Calculated properties

compound; symmetry; system; functional; remark; result; experimental value
Cd₂SeS; P-4m2; biaxially strained by +0.75% in the (001) plane; HSEsol; -; computed band gap 1.56 eV; -
HfZrMo₂N₄; P-6m2; -; GGA-PBE; -; volume 11.1 Å³/atom; -
Zr3Ti2N5; C2/m; -; AM05; -; density of states within about 0.2 eV of the Fermi level 0.409 states/eV per atom; -
zirconium(IV) sulfide; -; two-dimensional crystal; r²SCAN; -; lowest optical phonon at the zone centre (negative if imaginary) 156.7 cm⁻¹; -
In₅GaBi₆; P-4m2; -; GGA-PBE; doubtful; density of states within about 0.4 eV of the Fermi level 0.271 states/eV per atom; -
Ta3NbC4; Cmmm; -; GGA-PBE; -; density of states within about 0.2 eV of the Fermi level 0.320 states/eV per atom; -
Hg2Zn2S3Se; Pm; on the lattice of Cd2Zn2S3Se; HSE; -; computed smallest direct gap 1.056 eV; -
IrCuNiAl3; P4mm; -; PET-OMat-S (machine-learned potential); -; volume 13.0 Å³/atom; -
ZrV₂P₁₂; C2/c; -; GGA-PBE; -; energy of formation -0.40 eV/atom; -
WSeTe; P6₃mc; -; PBE+D3(BJ); -; volume 21.9 Å³/atom; -
1T-SnSe2; P-3m1; -; PET-OMat-S+D3(BJ) (machine-learned potential); -; volume 25.7 Å³/atom; volume 25.73 Å³/atom (diffraction)
cubic tricesium hexafluoroaluminate; Fm-3m; -1% axial strain in the [111] direction; r²SCAN; -; static permittivity 9.3; -
WSnO₄; P4/mmm; +2.4% biaxial (110) strain at constant perpendicular cell length; GGA-PBE; -; "mean distance to the nearest neighbour 2.185 Å; shortest distance from O to its first shell of neighbours 2.162 Å; longest distance from O to its first shell of neighbours 2.857 Å"; -
alpha-copper indium diselenide; -; biaxially strained by +1.5% in the (001) plane; GGA-PBEsol; -; "lattice constant a 5.854 Å; lattice constant c 11.37 Å; density 5.732 g/cm³; mean distance to the nearest neighbour 2.460 Å; shortest distance from Se to its first shell of neighbours 2.404 Å; longest distance from Se to its first shell of neighbours 2.627 Å"; unstrained CuInSe2 (chalcopyrite, I-42d): a = 5.79, c = 11.62 Å, density 5.77 g/cm³
HfTi2MoN4; P3m1; -; GGA-PBE; -; energy of formation -1.21 eV/atom; -
K₂TaNbO₆; P4mm; biaxially strained by -0.8% in the (001) plane; PET-MAD-S 1.6+D3(BJ) (machine-learned potential); -; volume 12.7 Å³/atom; -
NbSe₂F; Amm2; P = 4 GPa; GGA-PBE; -; computed band gap 0.00 eV; -
PbMnI₄; R-3m; -; PBE+D3(BJ); -; volume 36.5 Å³/atom; -
Pt3NiSi4; Pm; -1% biaxial strain in the (001) plane; GGA-PBEsol; -; "density of states within about 0.2 eV of the Fermi level 0.278 states/eV per atom; energy relative to the unstrained cell 2.652 meV/atom; mean in-plane stress, positive in tension -3.000 GPa"; -
Sc₂Sb₂Se₃Te₃; Cm; -; r2SCAN+rVV10; -; computed band gap 0.99 eV; -
Ti2Pt2GeSi; R3m; -0.8% biaxial strain in the (0001) plane; GGA-PBE; -; "hole mass (harmonic mean over directions) 0.696 m_e; energy relative to the unstrained cell 2.379 meV/atom; mean in-plane stress, positive in tension -2.412 GPa"; -
rock salt hafnium mononitride; Fm-3m; -; GGA-PBE; -; "elastic constant C44 125.5 GPa; Poisson's ratio (Hill average) 0.250; longitudinal speed of sound in a polycrystal 5.936 km/s; transverse speed of sound in a polycrystal 3.425 km/s; elastic Debye temperature 500.4 K"; C44 150 GPa (295 K, neutron scattering), Poisson's ratio 0.25 (cubic), Debye temperature 421 K (calorimetric)
Ni4GeSi3; Pm; -0.8% biaxial strain in the (001) plane; MACE-MPA-0 (machine-learned potential); -; "energy relative to the unstrained cell 1.193 meV/atom; mean in-plane stress, positive in tension -1.938 GPa"; -
TiZr₄O₁₀; I4/mmm; -; GGA-PBEsol; -; hole mass (harmonic mean over directions) 0.665 m_e; -